fluorite-type NiSi2, (110) surface plane, 9.5 Å film by GGA-PBE => work function 4.67 eV [experiment: NiSi2 (Fm-3m): work function 5.03 eV]
GeSi3Zr2 (C2, monoclinic) by GGA-PBEsol => lattice constant a 5.093 Å, lattice constant c 5.164 Å, density 5.678 g/cm³, mean distance to the nearest neighbour 2.663 Å, mean distance from Zr to its 10 nearest neighbours 2.832 Å
Pb2ZrTiO6 (Amm2), (010) surface, 12.0 Å film by HSEsol => calculated band gap 3.43 eV
S4SnZr (Imma, orthorhombic) by GGA-PBE (remark: doubtful: it includes the strain energy of another functional's geometry) => formation energy -0.89 eV/atom
Mg5O6Zn (P2/m, monoclinic), N replacing O (site 3 of 4), 8.33% N by RPBE => net spin moment of the cell 1 μB, largest spin moment on one atom 0.208 μB
BiSn (I-4m2, tetragonal), (100) surface plane, 15.5 Å film by DFT-LDA => calculated band gap 0.00 eV
C3Pb3Si2 (P3m1, trigonal), two-dimensional (2D) nanosheet, 1 layer by DFT-LDA => formation energy 0.56 eV/atom
rhombohedral Bi, (10-11) surface plane, 15.1 Å film by PET-OMat-S (machine-learned potential) => surface energy 0.29 J/m2 [experiment: Bi (phase not stated): mean surface energy 0.55 J/m² (523 K, approximate value)]
GePt2Si (P21/m, monoclinic) by GGA-PBEsol => formation energy -0.62 eV/atom
SrCu2O3 (Cmmm) by r²SCAN => volume 13.2 Å³/atom
Heusler TiCo2Sn (Fm-3m) by GGA-PBE => density of states within about 0.4 eV of the Fermi level 0.461 states/eV per atom, largest spin moment on one atom 1.002 μB [experiment: ordered moment 1.03 μB (for Co, Moment per Co)]
La2Pd2SnZn (Pc, monoclinic), neutral La antisite on the Zn site, 24-atom cell by r²SCAN => density of states within about 0.4 eV of the Fermi level 0.616 states/eV per atom
AlAsGa2Sb2 (Imm2, orthorhombic), (010) surface plane, 8.5 Å film by WC => ionization potential 4.59 eV
O3PbSn (R3c, rhombohedral), neutral Pb antisite on the Sn site, 30-atom cell, from the pure elements by GGA-PBEsol => formation energy 2.65 eV
GeSi3Ti2 (C2, monoclinic) by SevenNet-0 (machine-learned potential) => volume 14.7 Å³/atom
SbSn (P4/mmm, tetragonal), (100) surface plane, 18.6 Å film by PW91 (remark: doubtful: it includes the strain energy of another functional's geometry) => surface energy 0.40 J/m2
In2NP (P3m1, trigonal), (11-20) surface plane, 3.9 Å film by HSE03 => ionization potential 5.80 eV
B1 CdO by HSE (remark: doubtful: the step to a band edge, which was taken from another method's bands, may not hold here) => calculated smallest direct gap 1.941 eV [experiment: smallest direct gap 2.29 eV (polycrystal, Burstein-shifted, degenerate n-type, 0.9-1.6e20 electrons per cm3, photocurrent quantum-yield spectra)]
Al5Nb (P6322, hexagonal), (10-10) surface plane, 8.7 Å film by r²SCAN => surface energy 1.85 J/m2
BiSbSe2Te (R-3m, rhombohedral), two-dimensional (2D) nanosheet, 3 layers by PBE+D3(BJ) => cleavage energy 0.43 J/m2
chalcopyrite AgInSe2 (I-42d), (110) surface, 8.8 Å film by GGA-PBE => ionization potential 5.61 eV
O8Si3Sn (C2, monoclinic), In replacing Si (site 1 of 2), 1 in 6 by HSE => calculated widest gap near the Fermi level 4.391 eV, calculated gap between filled and empty levels 0.231 eV, net spin moment of the cell 1 μB, largest spin moment on one atom 0.273 μB
TaW, film with its surfaces parallel to the (010) planes, about 9 Å thick ({110} on the underlying cubic axes) by PW91 => density of states within about 0.2 eV of the Fermi level 0.789 states/eV per atom
FeSe (P4/nmm, tetragonal) by DFT-LDA (remark: doubtful) => density of states within about 0.2 eV of the Fermi level 0.747 states/eV per atom, mean Fermi velocity 2.532 10⁵ m/s